Simulation summary

Ge1 O8 Si3 in P321, trigonal, ε_biax = -2% in the (0001) plane | DFT (PBEsol) | V/N 15.8 Å3/atom
Ta3WMo2 in Amm2, -1.5% uniaxial strain along [010] | EAM (force field) | V/N 16.6 Å3/atom
titanium tantalum silicide (TiTaSi2) in Pmm2, orthorhombic | DFT (PBE) | V/N 15.3 Å3/atom
indium gold oxide (In3Au5O4) in Cm, monoclinic | rev-vdW-DF2 | V/N 19.4 Å3/atom
gadolinium silver germanide (GdAgGe) in P-62m, hexagonal, ε_biax = -0.8% in the (0001) plane | PET-OMat-S (machine-learned potential) | V/N 21.4 Å3/atom [measured: unstrained GdAgGe (P-62m): volume 20.92 Å³/atom (diffraction)]
Ge2Bi2Te5 in R3m | rev-vdW-DF2 | V/N 31.8 Å3/atom
vanadium-gallium in Cmmm, orthorhombic | DFT (PBEsol) | V/N 13.4 Å3/atom
Ga4PBi2Sb in I-42m, at 1.5 GPa | PBE+D3 | V/N 27.6 Å3/atom
Sc3BSn in Pm-3m, +2% uniaxial strain along [111] | r2SCAN meta-GGA | V/N 20.4 Å3/atom [measured: unstrained Sc3BSn (Pm-3m): volume 19.10 Å³/atom (diffraction)]
As5 Sb1 Se2 Te7 in P3m1, trigonal | r2SCAN+D3(BJ) | V/N 27.5 Å3/atom
barium europium nickel phosphide (BaEuNi4P4) in C2/m, monoclinic, ε_biax = -1.2% in the (100) plane | DFT (PBEsol) | V/N 16.4 Å3/atom
zirconium carbide in R3m, rhombohedral | MACE-MPA-0 (machine-learned potential) | V/N 16.0 Å3/atom [measured: ZrC (Fm-3m): volume 12.98 Å³/atom (298 K, diffraction)]
cubic SrNbO3, uniaxial [111] strain of +2.4% | PET-OMAD-S (machine-learned potential) | V/N 13.1 Å3/atom [measured: unstrained SrNbO3 (Pnma): volume 13.07 Å³/atom (diffraction)]
Cd4Zn2SSe5 in P3m1, -0.5% biaxial strain in the (0001) plane | r2SCAN meta-GGA | V/N 26.1 Å3/atom
titanium orthosilicate in Cmmm, orthorhombic, ε_biax = -0.75% in the (010) plane | DFT (PBEsol) | V/N 9.0 Å3/atom
niobium vanadium nitride (Nb4VN5) in P-6m2, hexagonal, ε_biax = +2% in the (0001) plane | DFT (PBEsol) | V/N 10.6 Å3/atom
La3Ag intermetallic in P63/mmc, hexagonal, P = 3 GPa | DFT (PBEsol) | V/N 27.1 Å3/atom
Cd2SnCuO4 in P4mm | LDA+U | V/N 13.2 Å3/atom
PdNiSi in F-43m | DFT-LDA | V/N 13.7 Å3/atom
titanium tantalum niobium carbide (TiTaNbC3) in P3m1, trigonal | DFT (PBEsol) | V/N 10.6 Å3/atom
hafnium tantalum silicide (HfTaSi4) in F222, orthorhombic | DFT (PBE) | V/N 15.4 Å3/atom
AlBN2 in Pmm2, at 3 GPa | rVV10 | V/N 10.5 Å3/atom
titanium trialuminide in Imm2, orthorhombic | SevenNet-l3i5 (machine-learned potential) | V/N 16.3 Å3/atom
nickel diarsenide in C2/c, monoclinic, uniaxial [001] strain of +2% | DFT (PBE) | V/N 18.2 Å3/atom [measured: unstrained NiAs2 (Pnnm): volume 16.29 Å³/atom (diffraction)]